trigonal YScAlN3 [P3m1] by PET-MAD-S 1.6 (machine-learned potential) => compression modulus 189 GPa
trigonal Ag2PbAsI [P3m1] by DFT (PBE) => compression modulus 31 GPa
cubic NaBi2 [Fd-3m] by DFT (r2SCAN) => compression modulus 35 GPa
orthorhombic PbSi3C3Sn [Pmm2] by PET-OMAD-S (machine-learned potential) => compression modulus 122 GPa
cubic Fe3Ni [Pm-3m], keeping the Fe3Pd lattice by SevenNet-l3i5 (machine-learned potential) => compression modulus 87 GPa
Pt2Pd2GeSi3 [Pm] by SevenNet-0 (machine-learned potential) => compression modulus 137 GPa
trigonal NaLi5P2 [P3m1] by PET-OMat-S+D3(BJ) (machine-learned potential) => compression modulus 42 GPa
trigonal TaSi3C4 [P3m1] by SevenNet-0 (machine-learned potential) => compression modulus 200 GPa
hexagonal NbMo3N4 [P-6m2], P-6m2 ordering, 12% unlike pairs by MACE-MPA-0 (machine-learned potential) => compression modulus 378 GPa
cubic Pt [Fm-3m] by DFT (r2SCAN) => compression modulus 274 GPa [measured: bulk modulus 278 GPa]
orthorhombic Fe2PtPd [Pmmm] by EAM (force field) => compression modulus 187 GPa
trigonal ScCu2AlO4 [P-3m1] by DFT (r2SCAN) => compression modulus 164 GPa
Ba3NP [Pm-3m], on the lattice of Sr3NP by DFT (PBEsol) => compression modulus 90 GPa
MnFe3 [Pm-3m] by MACE-MPA-0 (machine-learned potential) => compression modulus 103 GPa
trigonal GaAl2P2Sb [P3m1] by PET-OMat-S (machine-learned potential) => compression modulus 63 GPa
tetragonal BaCaSn2O6 [P4/mmm] by rigid-ion Morse (force field) => compression modulus 156 GPa